First-principles data

[MACE-MPA-0 (machine-learned potential)] FePtAl2 (space group P4/mmm): min. optical phonon freq. at Γ (imag. as negative) = 124.6 cm^-1
[r²SCAN] monoclinic CaP₂O₆ (space group C2/m): calculated minimum direct band gap = 6.016 eV
[HSE06] Pb2CdS2Se (space group P3m1) (remark: doubtful): effective mass of electrons = 0.18 mₑ
[r²SCAN] hexagonal ordered GaTe₀.₅Se₀.₅ (space group P6̄m2), uniaxially strained by -1.2% along [112̄0]: calculated energy band gap = 0.75 eV [experimental value: GaTe0.5Se0.5 (alloy, monoclinic, C2/m): band gap = 1.8 eV (nanostructure, photoluminescence)]
[PET-OMat-S (machine-learned potential)] orthorhombic W₂Co₃Al (space group Cmmm), (001) biaxial strain, ε = -1.2%: atomic volume = 12.5 A^3/atom
[HSE06] monoclinic AuAgIn₂ (space group Pm): atomic volume = 21.2 A^3/atom
[LDA] tetragonal BaO₂, uniaxially strained by +1.5% along [001]: total energy per atom referenced to zero strain = 1.601 meV per atom, σ_uniaxial (tensile > 0) = 2.323 GPa
[r²SCAN] YCd2SbO6 (space group R3): min. optical phonon freq. at Γ (imag. as negative) = 89.41 cm^-1, ⟨ε∞⟩ = 4.175, directionally averaged long-wavelength refractive index = 2.043, signed birefringence (nε − nω) = -0.054